At the HSE level, a (101) slab of Cs$_{2}$VCl$_{4}$Br$_{2}$ [I4/mmm] (t$_{film}$ = 11.9 Å) shows an ionization energy of 6.98 eV.

At the r2SCAN+rVV10 level, the neutral $\mathrm{Mn_{Ni}}$ defect in Mn$_{5}$FeNi$_{4}$ [P4/m] (30 atoms per supercell) (remark: doubtful: the cells may differ in a second way, such as a distortion that only some of them made, so their differences needn't come from the stated change) shows a density of states within about 0.4 eV of the Fermi level of 0.324 states/eV per atom and a spin polarisation near the Fermi level of -2.55 %.

At the HISS level, a (010) slab of Zr$_{2}$Ti$_{3}$N$_{5}$ [Immm] (t$_{film}$ = 4.4 Å) shows a work function of 2.44 eV.

According to mBEEF, a (010) slab of GaTaO$_{4}$ [Pbcn] (t$_{film}$ = 17.4 Å) (remark: doubtful: it includes the strain energy of another functional's geometry) has a surface energy of 1.03 J/m².

According to HSE, a (11$\bar{2}$0) slab of CsRbLa$_{2}$O$_{4}$ [P$\bar{6}$m2] (t$_{film}$ = 3.7 Å) has a theoretical band gap of 2.96 eV.

At the SOGGA level, Mg2HgZnS4 [I-42m] shows a volume of 22.1 Å³ per atom.

At the r2SCAN+SOC level, a (100) slab of V$_{3}$PtN [C2/m] (t$_{film}$ = 4.4 Å) (remark: doubtful: it includes the strain energy of another functional's geometry) shows a surface energy of 2.67 J/m².

According to r²SCAN, the $\mathrm{Sb_{Te}}$ defect in Li$_{2}$PdTeO$_{6}$ [R3] (sublattice concentration 1/4) has a substitution energy of 0.41 eV.

According to r²SCAN, Na on the Sc site in AlB2-type scandium diboride [P6/mmm, #191] (1-in-8 replacement) has a lattice constant a of 3.137 Å, a lattice constant c of 3.565 Å, a mean distance from the doped site to its 12 nearest neighbours of 2.580 Å and a change in volume per atom of 0.743 %.

According to GAM, a (100) slab of Ag$_{2}$Ga$_{2}$SSe$_{3}$ [C2] (t$_{film}$ = 5.4 Å) (remark: doubtful: it includes the strain energy of another functional's geometry) has a surface energy of 0.51 J/m².

At the r2SCAN+D3(BJ)-ATM level, the $\mathrm{Sn_{Cd}}$ defect in Ba$_{2}$Cd [I4/mmm] (sublattice concentration 1/9) shows a substitution energy of -1.10 eV.

At the DFT-LDA level, Sr$_{2}$RuRhSi$_{2}$ [P$\bar{4}$m2] shows a formation energy of -0.73 eV per atom.

At the DFT-LDA level, the $\mathrm{Al_{Sn}}$ defect in Hf$_{2}$SnSSe$_{5}$ [P3m1] (sublattice concentration 1/4) (remark: doubtful: the moment doesn't fit the electron count, so bands are partly filled on this k-mesh) shows a net spin moment of the cell of 0.636 μB and a largest spin moment on one atom of 0.043 μB.

At the r²SCAN level, a (100) slab of YTaN$_{2}$O [Pnma] (t$_{film}$ = 11.4 Å) shows a theoretical band gap of 2.43 eV. As measured, bulk YTaN2O (alloy, Pnma) has a band gap of 2.1 eV (diffuse reflectance).

According to r2SCAN+D3(BJ), the $\mathrm{C_{N}}$ defect (site 2 of 6) in InAl$_{5}$N$_{6}$ [P3m1] (16.7% C substitution) (remark: doubtful) has a net spin moment of the cell of 0.220 μB and a largest spin moment on one atom of 0.056 μB.

At the HSEsol level, a (001) slab of Pd$_{5}$AuAl$_{6}$ [P2/m] (t$_{film}$ = 13.0 Å) shows a density of states within about 0.2 eV of the Fermi level of 0.261 states/eV per atom.

According to HSE12s, a (101) slab of Ag$_{2}$HgI$_{4}$ [I$\bar{4}$2m] (t$_{film}$ = 22.6 Å) has an ionization energy of 6.71 eV.

At the GGA-PBEsol level, a (0001) slab of RuRh$_{3}$ [P6$_{3}$/mmc] (t$_{film}$ = 6.5 Å) shows a work function of 5.35 eV.

According to DFT-LDA, the neutral $\mathrm{V_{Br}}$ defect in a sheet of LuH$_{2}$Br (32 atoms per supercell) (remark: doubtful: the moment doesn't fit the electron count, so bands are partly filled on this k-mesh) has a net spin moment of the cell of 0.818 μB and a largest spin moment on one atom of 0.099 μB.

At the r2SCAN+D3(BJ) level, MoReS$_9$TeW$_3$ [Cm] shows a magnetic moment of 0.06 μB per atom.

At the r2SCAN+rVV10 level, a (11$\bar{2}$0) slab of rhombohedral BaBiO$_{3}$ [R$\bar{3}$] (t$_{film}$ = 6.2 Å) shows an electron affinity of 4.34 eV.

According to GGA-PBEsol, a neutral Co-on-Ru antisite in RuCo2AlC [P4/mmm] (30-atom cell, from the pure elements) has a formation energy of -0.06 eV.

According to r²SCAN, the $\mathrm{Ru_{Ni}}$ defect (site 1 of 2) in α-NiMoO$_{4}$ [C2/m] (sublattice concentration 1/4) has a net spin moment of the cell of 6 μB and a largest spin moment on one atom of 1.647 μB.

According to mBEEF, Ba$_{2}$ZnSi$_{2}$O$_{7}$ [C2/c] (remark: doubtful: it includes the strain energy of another functional's geometry) has a formation energy of -3.06 eV per atom.